Calculated properties

r²SCAN+D3(BJ) predicts that C28H30O2S2 [#2] (under 3 GPa) has a lowest optical phonon frequency at Γ (imaginary shown as negative) of 48.99 1/cm. HISS gives C16H6F4N2O2 [#14] (under 2 GPa) a computed band gap of 1.85 eV. DFT (PBEsol) predicts that Sr2PtO4 [Cmmm] (remark: without LO-TO splitting) has a highest Γ-point phonon frequency of 525 1/cm. DFT (PBEsol) predicts that EuAuBi [P63/mmc] has a highest spin magnetic moment among all atomic sites of 6.589 Bohr magnetons. SevenNet-l3i5 (machine-learned potential) predicts that Al4Ca4P4CN3 [#107] has a lowest optical phonon frequency at Γ (imaginary shown as negative) of -110.8 1/cm. DFT (PBEsol) gives SnAg4 [#12] ((100) biaxial strain, ε = +3.6%) a near-Fermi-level density of states (DOS, window half-width ≈ 0.2 eV) of 0.262 states/eV per atom and an average in-plane normal stress (+ tensile, − compressive) of 1.685 GPa. TPSSh gives Mg2Zn3SeSTe3 [C2221] a computed direct gap Eg,dir of 2.399 eV. r2SCAN meta-GGA gives LiVTe2 [P63/mmc] (on the lattice of LiNbTe2) a bulk modulus of 41 GPa. MACE-MPA-0 (machine-learned potential) predicts that Zn2BeMgSe4 [#40] has a polycrystalline shear wave velocity of 2.485 km s⁻¹ and a θD from the mean sound velocity of 291.3 K. PET-MAD-S 1.6 (machine-learned potential) gives Nb6Co [#139] (under uniaxial strain of +1.5% in the [001] direction, other dimensions fixed) a ΔE vs. the undeformed cell of 2.227 meV atom⁻¹ and a σ_uniaxial (tensile > 0) of 2.876 GPa. DFT (PBEsol) predicts that Zn2Pb3S4Se [#160] has a ΔEf of -0.47 eV per atom. DFT (PBEsol) gives CoVGe [#62] (-2.4% biaxial strain parallel to (001), zero out-of-plane strain) (remark: doubtful: the average over energy may be far from the value at the Fermi level itself, and can even change the other way) a near-Fermi-level density of states (DOS, window half-width ≈ 0.4 eV) of 0.856 states/eV per atom. r²SCAN-L predicts that Sn2PdCu3Ag2 [#6] (remark: doubtful: it includes the strain energy of another functional's geometry) has a ΔEf of -0.01 eV per atom. DFT (PBEsol) predicts that IrRuMoO6 [#164] (under 4 GPa) has a near-Fermi-level density of states (DOS, window half-width ≈ 0.4 eV) of 0.355 states/eV per atom and a spin polarization near the Fermi level of -24.65 %. r²SCAN+rVV10 predicts that Ta2Re2STe7 [P3m1] (on the lattice of V2Re2STe7) has a mean nearest-neighbour (NN) spacing of 2.685 Å and a mean radius of the first coordination shell around the tantalum site of 2.682 Å. DFT (PBEsol) gives Ca2MgAuN [P4/mmm] (on the lattice of Ca2MgZnN) a bulk modulus of 59 GPa. Measurements on MgLa (Pm-3m) find a = 3.965 Å (CsCl type, 298 K). r2SCAN meta-GGA gives B2 MgLa [Pm-3m] a lattice constant a of 3.979 Å, a theoretical density of 4.301 g/cm³ and a mean nearest-neighbour (NN) spacing of 3.446 Å. BEEF-vdW predicts that BiAsOS2 [#129] has a mean atomic volume of 20.0 Å³/atom. Experimentally, C5H5NO3S (P21/c) at ambient pressure has a volume of 10.26 Å³/atom (298 K, diffraction). HSE06+D3(BJ) gives C5H5NO3S [#14] (under 2 GPa) a mean atomic volume of 8.9 Å³/atom. DFT (PBEsol) predicts that KSmO2 [R-3m] has a ΔEf of -2.57 eV per atom. PBE+U predicts that KYNi6O8 [R-3] has a lattice constant a of 8.147 Å and a c-axis lattice parameter of 9.838 Å. PET-MAD-S 1.6 (machine-learned potential) gives ordered Zr0.5Ti0.5Pt5P [#139] a second-order elastic constant C44 of 50.93 GPa, a polycrystalline Poisson's ratio ν (Hill average) of 0.343, a speed of sound (longitudinal, polycrystalline) of 4.175 km s⁻¹, a polycrystalline shear wave velocity of 2.040 km s⁻¹ and a θD from the mean sound velocity of 273.3 K. vdW-DF2 predicts that Al6CoWMo [#3] (remark: doubtful: it includes the strain energy of another functional's geometry) has a ΔEf of -0.19 eV per atom. DFT-LDA predicts that MnBaCO3F2 [#176] (alternating spin-up and spin-down (0001) planes) has a highest spin magnetic moment among all atomic sites of 4.523 Bohr magnetons.